Calculated properties

At the PBEsol level, Mg₅Ag₃ [Cmmm, No. 65] shows a cell volume per atom of 18.5 Å³ per atom.
At the SCAN+rVV10 level, Zr2SiGeO8 [I-4m2] shows a cell volume per atom of 11.3 Å³ per atom.
According to PBEsol, Lu₂TaNbO₈ [P2, No. 3] has a cell volume per atom of 11.7 Å³ per atom.
According to PET-MAD-S 1.6 (machine-learned potential), Pd2InSn [Pmmm] has a cell volume per atom of 18.5 Å³ per atom.
Experimentally, unstrained ZnS (15-layer polytype, R3m) has a volume of 19.85 Å³/atom (diffraction). According to Stillinger-Weber (force field), 15R-ZnS (+1.5% (0001) biaxial strain) has a cell volume per atom of 20.0 Å³ per atom.
At the HSE06 level, WRu6Ti5 [Cmmm] shows a cell volume per atom of 14.3 Å³ per atom.
At the PET-OMAD-S+D3(BJ) (machine-learned potential) level, AgCuIn2Se2Te2 [C2] shows a cell volume per atom of 27.4 Å³ per atom.
According to rev-vdW-DF2, Sn₂TiSe₅Te [P3m1, No. 156] has a cell volume per atom of 25.7 Å³ per atom.
At the r2SCAN level, L10 FePd (parallel spins) shows a cell volume per atom of 13.7 Å³ per atom.
According to HISS, Zr₂InN MAX phase (+1.6% (0001) biaxial strain) has a cell volume per atom of 17.6 Å³ per atom.
According to HSE06, CaGeAs₂ [I4̄2d, No. 122] (pressurized to 0.5 GPa) has a cell volume per atom of 25.4 Å³ per atom.
At the SCAN+rVV10 level, ZrTe₅ [Cmcm, No. 63] (uniaxially strained by +1.5% along [001]) shows a cell volume per atom of 33.9 Å³ per atom.
Experiment gives unstrained AgIn2 (I4/mcm) a volume of 22.17 Å³/atom (diffraction). According to r2SCAN+SOC, CuAl2-type AgIn₂ (uniaxially strained by -0.75% along [001]) has a cell volume per atom of 22.3 Å³ per atom.
According to r2SCAN+rVV10, Sn₃HfSSe₇ [Cm, No. 8] has a cell volume per atom of 25.9 Å³ per atom.
According to r2SCAN, In₂Al₄P₃Sb₃ [P3m1, No. 156] (-1% (0001) biaxial strain) has a cell volume per atom of 26.1 Å³ per atom.
According to PET-OMAD-S (machine-learned potential), IrPt₂PdSi₄ [Pm, No. 6] has a cell volume per atom of 14.6 Å³ per atom.
As measured, C4H4O2 (P21) at ambient pressure has a volume of 10.77 Å³/atom (262 K, diffraction). According to MACE-MPA-0+D3(BJ) (machine-learned potential), C₄H₄O₂ [P2₁, No. 4] (pressurized to 2 GPa) has a cell volume per atom of 9.3 Å³ per atom.
At the PET-OMat-S (machine-learned potential) level, VCo₄Ga₃ [I4/mmm, No. 139] shows a cell volume per atom of 12.0 Å³ per atom.
At the PET-OMat-S (machine-learned potential) level, FeRhNi4 [Amm2] (+2% biaxial strain in the (001) plane) shows a cell volume per atom of 11.9 Å³ per atom.
According to HSE06, Rh₂ZnNiBi₈ [I4/mmm, No. 139] has a cell volume per atom of 25.2 Å³ per atom.
At the r2SCAN level, Cu₂GeS₃ [Cm, No. 8] (Cm ordering) shows a cell volume per atom of 18.5 Å³ per atom.
At the optPBE-vdW level, CdHg3STe3 [Amm2] (+1% biaxial strain in the (001) plane) shows a cell volume per atom of 34.7 Å³ per atom.
At the MACE-MPA-0 (machine-learned potential) level, HfTiNi2Cu2In2 [P-4m2] (P-4m2 order with 67% unlike pairs) shows a cell volume per atom of 15.7 Å³ per atom.
According to SevenNet-l3i5 (machine-learned potential), MnFeZrGe2 [I-4m2] has a cell volume per atom of 15.3 Å³ per atom.
At the PBEsol level, TiMoTaO₆ [P3̄1c, No. 163] (uniaxially strained by +3% along [112̄0]) shows a cell volume per atom of 11.1 Å³ per atom.
According to PBEsol, Sc₃Ni₂Ag [P4/mmm, No. 123] (-2.4% (100) biaxial strain) has a cell volume per atom of 16.2 Å³ per atom.
According to LDA, C₃H₃BrN₂Se₃ [P2₁/m, No. 11] has a cell volume per atom of 15.9 Å³ per atom.
At the r2SCAN level, YSc2InN [P4/mmm] shows a cell volume per atom of 19.3 Å³ per atom.
At the PET-OMat-S (machine-learned potential) level, Sc₂CrNi₉ [P4/mmm, No. 123] shows a cell volume per atom of 12.1 Å³ per atom.
When Fe2O3 (R-3c) is measured, the volume is 10.06 Å³/atom (diffraction). At the PBEsol level, alpha-Fe₂O₃ [R3̄c, No. 167] (remark: doubtful) shows a cell volume per atom of 8.5 Å³ per atom.
According to rev-vdW-DF2, HfRuBr6 [P-31m] has a cell volume per atom of 28.8 Å³ per atom.
According to r2SCAN+rVV10, C₁₂H₁₆CdN₂S₈ [C2/m, No. 12] (+0.8% (010) biaxial strain) has a cell volume per atom of 13.6 Å³ per atom.